First-principles data

[CHGNet 0.3.0 (machine-learned potential)] Ag₅Ba (P6/mmm, no. 191): volume = 23.6 Å³ per atom; vs experiment: volume 21.94 Å³/atom (diffraction)
[PBE] InAl₂Sc₃Y₂N₈ (Pmm2, no. 25), +3.6% shear strain between [100] and [010]: hole mass (harmonic mean over directions) = 0.438 m_e, energy relative to the unstrained cell = 6.781 meV/atom, shear stress = 5.080 GPa
[LAK] SnZrS₂Se₂, sheet, +1% uniaxial strain along a shortest lattice vector (remark: doubtful): ionization energy = 6.43 eV
[PBE] NbTaN₂ (C2, no. 5): density of states within about 0.4 eV of the Fermi level = 0.090 states/eV per atom, energy relative to the Imm2 order = -0.904 meV/atom
[WC] Ga₂NP (P3m1, no. 156): density of states within about 0.2 eV of the Fermi level = 0.085 states/eV per atom
[PET-OMat-S+D3(BJ) (machine-learned potential)] SnZrBa₂O₆ (P4/mmm, no. 123) (remark: without LO-TO splitting): highest zone-center phonon = 691 cm⁻¹
[PBEsol] 4H-SiC (P63mc), at 12 GPa: lattice constant a = 3.030 Å, lattice constant c = 9.916 Å, density = 3.379 g/cm³, mean distance to the nearest neighbour = 1.855 Å, shortest distance from Si to its first shell of neighbours = 1.854 Å, longest distance from Si to its first shell of neighbours = 1.864 Å; vs experiment: SiC (4H, P63mc) at ambient pressure: a = 3.073, c = 10.05 Å, density 3.21 g/cm³
[r2SCAN] SnMgS₂, sheet, +4% uniaxial strain along a shortest lattice vector, other dimensions held: theoretical band gap = 1.73 eV
[HSE06@PBE] 2H-MoTe₂ (P6₃/mmc, no. 194), +2% biaxial strain in the (0001) plane, other dimensions held: theoretical band gap = 1.06 eV; vs experiment: unstrained MoTe2 (2H, P63/mmc): band gap 0.86 eV (300 K, near-infrared transmission in diamond anvil cell)
[r²SCAN0] MgS (F-43m): theoretical smallest direct gap = 5.602 eV
[PBE] Ga₂InAlO₆ (R3, no. 146): volume = 10.4 Å³ per atom
[PET-MAD-S 1.6 (machine-learned potential)] CuGaS2 (P3m1), -4.5% biaxial strain in the (0001) plane: energy relative to the unstrained cell = 39.42 meV/atom, mean in-plane stress, positive in tension = -7.678 GPa
[PBEsol] ZnEuSi (Immm, no. 71): volume = 20.5 Å³ per atom; vs experiment: ZnEuSi (P63/mmc): volume 23.02 Å³/atom (diffraction)
[PBE] MoWGe₂Si₂ (Cm, no. 8): density of states within about 0.4 eV of the Fermi level = 0.181 states/eV per atom
[r2SCAN] YLuSi2O7 (C2) (remark: doubtful: it includes the strain energy of another functional's geometry): formation energy = -3.58 eV per atom
[PET-OMat-S+D3(BJ) (machine-learned potential)] Ga4TeSe3 (P3m1), at 2 GPa: volume = 24.4 Å³ per atom
[PBEsol] CuInW2O8 (P2): density = 8.115 g/cm³, mean distance to the nearest neighbour = 1.899 Å, lattice constant a = 4.779 Å, lattice constant b = 5.789 Å, lattice constant c = 4.986 Å, β of the conventional cell = 91.21 °
[PBEsol] Si₄CGe₃ (Amm2, no. 38): longest distance from Si to its first shell of neighbours = 2.310 Å
[GFN1-xTB (tight binding)] CuPt-ordered AlGaAs₂, -1.5% uniaxial strain along [0001]: lowest optical phonon at the zone centre (negative if imaginary) = 41.61 cm⁻¹
[PBEsol] monoclinic ScNa₃F₆, +1% biaxial strain in the (001) plane: volume = 13.3 Å³ per atom; vs experiment: unstrained ScNa3F6 (P21/c): volume 13.20 Å³/atom (diffraction)
[MACE-MPA-0 (machine-learned potential)] BiSc3Se3Te3, sheet: formation energy = -1.14 eV per atom
[PBE] Mg3Zn2O5 (I4/mmm), at 20 GPa: hole mass (harmonic mean over directions) = 0.822 m_e
[LDA] spinel Al₂CdO₄ (Fd3̄m, no. 227), -0.8% uniaxial strain along [001] (remark: doubtful): hole mass (harmonic mean over directions) = 0.720 m_e
[SevenNet-0 (machine-learned potential)] V₂YLaO₆ (Pmn2₁, no. 31), +4.5% shear strain between [001] and [100]: energy relative to the unstrained cell = 3.631 meV/atom, shear stress = 2.152 GPa
[EAM (force field)] Ni₄AgCo₅ (P3m1, no. 156): volume = 11.7 Å³ per atom
[optB88-vdW] MgSn3Cd2O6 (P4mm), at 1.5 GPa: theoretical smallest direct gap = 0.902 eV
[PBEsol] YGa2Al3N6 (P3m1): volume = 11.9 Å³ per atom
[SCAN] rutile MnF2 (P42/mnm), +2.4% biaxial strain in the (001) plane (remark: not the ground state): theoretical band gap = 1.59 eV; vs experiment: unstrained MnF2 (rutile, P42/mnm): band gap 9.0 eV
[r2SCAN] Zr₂LaKO₆ (I4̄2m, no. 121), -1.2% biaxial strain in the (001) plane: strain normal to the (001) plane = 0.830 %
[r²SCAN+rVV10] Bi5AsSe3Te3 (P3m1): bulk modulus = 36 GPa
[MACE-MPA-0 (machine-learned potential)] KF (Fm-3m), +2.4% biaxial strain in the (111) plane: volume = 20.5 Å³ per atom; vs experiment: unstrained KF (Fm-3m): volume 19.11 Å³/atom (diffraction)
[PBE] PdPtSi₂ (Pmn2₁, no. 31), +2% uniaxial strain along [010]: longest distance from Si to its first shell of neighbours = 2.878 Å, mean transverse strain = -0.619 %